Computed values

GLLB-SC run on TiO₂ (P6₂22, hexagonal) finished: calculated lowest direct band-gap energy E_dir = 5.944 eV; vs observed: TiO2 (anatase, I41/amd): smallest direct gap = 3.98 eV (experiment quoted from earlier work)
r2SCAN run on Ga4Al2P3As3 (P3m1), +1% uniaxial strain along [11-20] finished: calculated lowest direct band-gap energy E_dir = 1.151 eV
PBE run on ScNbO₄ (P4̄m2, tetragonal) finished: calculated lowest direct band-gap energy E_dir = 2.137 eV; vs observed: ScNbO4 (P2/c): optical gap = 4.8 eV (from a fit with excitons, not a Tauc plot, at room temperature, by diffuse reflectance, on a powder)
HSE06@PBE run on ordered W₀.₅Mo₀.₅O₃ (Pc, monoclinic), +2.4% shear strain between [001] and [010] finished: calculated lowest direct band-gap energy E_dir = 3.402 eV
HSE06 run on 6H-SiC (P63mc), -1.6% biaxial strain in the (0001) plane finished: calculated lowest direct band-gap energy E_dir = 4.146 eV; vs observed: unstrained SiC (cubic, F-43m): smallest direct gap = 6.0 eV (300 K)
rSCAN run on ordered PbS₀.₂₅Se₀.₂₅Te₀.₅ (Pm, monoclinic) finished: calculated lowest direct band-gap energy E_dir = 0.812 eV
HSE06@PBE run on GeSe2 (I-42d) finished: calculated lowest direct band-gap energy E_dir = 2.499 eV; vs observed: GeSe2 (P21/c): band gap = 2.5 eV (crystalline)
PBE+D3(BJ) run on AlN (P63/mmc) finished: calculated lowest direct band-gap energy E_dir = 5.172 eV; vs observed: AlN (F-43m): smallest direct gap = 5.93 eV (film, spectroscopic ellipsometry)